First-principles data

With r2SCAN, we obtain for hexagonal titanium diboride a unit-cell parameter a of 3.025 Å, a c of 3.222 Å, a density ρ of 4.519 g/cm3, a mean nearest-neighbour distance of 1.956 Å, a shortest center-to-vertex distance in the B coordination polyhedron of 1.747 Å and a maximum first-shell bond length around boron of 1.747 Å. Experiment gives it a = 3.03, c = 3.23 Å and a density of 4.5 g/cm³ (pore-free).

Calculations on ordered BaSe1.5S0.5 (P1) with r2SCAN yield a unit-cell parameter a of 4.928 Å, a lattice parameter b of 5.386 Å, a c of 8.578 Å, a density ρ of 4.596 g/cm3, a mean nearest-neighbour distance of 2.648 Å and an average distance from Se to the nearest atom of 2.380 Å.

Calculations on OsOI2 (Immm) with r2SCAN+D3(BJ) yield a unit-cell parameter a of 3.744 Å, a lattice parameter b of 4.031 Å, a c of 13.09 Å, a density ρ of 7.732 g/cm3 and a mean nearest-neighbour distance of 2.296 Å.

Calculations on IrSbP (P2_1/c) (+1.5% (001) biaxial strain) with r2SCAN yield a unit-cell parameter a of 6.339 Å, a lattice parameter b of 6.285 Å, a c of 6.242 Å, a density ρ of 10.01 g/cm3, a mean nearest-neighbour distance of 2.439 Å and a shortest center-to-vertex distance in the P coordination polyhedron of 2.367 Å.

Calculations on CdAl4P4Te (R3m) with r2SCAN yield a unit-cell parameter a of 3.963 Å, a c of 50.27 Å, a density ρ of 3.439 g/cm3 and a mean nearest-neighbour distance of 2.421 Å.

With r2SCAN, we obtain for TaAu3 (P4/mmm) a unit-cell parameter a of 2.934 Å, a c of 8.119 Å, a density ρ of 18.33 g/cm3 and a mean nearest-neighbour distance of 2.879 Å.

Calculations on Pb3CdTe4 (C2/m) with r2SCAN yield a unit-cell parameter a of 15.04 Å, a lattice parameter b of 4.541 Å, a c of 7.876 Å, a density ρ of 7.798 g/cm3, a mean nearest-neighbour distance of 3.144 Å and a lattice angle β of the conventional cell of 99.86 °.

Calculations on MgInCl3 (Pm-3m) with r2SCAN yield a unit-cell parameter a of 4.973 Å, a density ρ of 3.314 g/cm3, a mean nearest-neighbour distance of 2.692 Å and an average distance from Cl to its 2 nearest neighbors of 2.487 Å.

Calculations on lanthanum indate (LaInO3) (P6_3/mmc) (-1.2% (0001) biaxial strain) with HSE06 yield a unit-cell parameter a of 3.777 Å, a c of 12.51 Å, a density ρ of 6.484 g/cm3, a mean nearest-neighbour distance of 2.171 Å, a shortest center-to-vertex distance in the In coordination polyhedron of 2.087 Å and a maximum first-shell bond length around indium of 2.181 Å.

Calculations on Ga2GeS (I-42d) with HSE06 yield a unit-cell parameter a of 5.602 Å, a c of 11.38 Å, a density ρ of 4.542 g/cm3, a mean nearest-neighbour distance of 2.430 Å and an average distance from Ge to its 4 nearest neighbors of 2.422 Å.

With r2SCAN, we obtain for lithium tetraselenophosphate (Li3PSe4) (Pmn2_1) (under an applied pressure of 3 GPa) a unit-cell parameter a of 7.899 Å, a lattice parameter b of 6.734 Å, a c of 6.384 Å, a density ρ of 3.596 g/cm3, a mean nearest-neighbour distance of 2.289 Å and a shortest center-to-vertex distance in the P coordination polyhedron of 2.190 Å.

With r2SCAN, we obtain for ordered Ga0.5Al0.5P0.5Sb0.5 (P-4m2) a unit-cell parameter a of 4.102 Å, a c of 11.65 Å, a density ρ of 4.226 g/cm3 and a mean nearest-neighbour distance of 2.471 Å.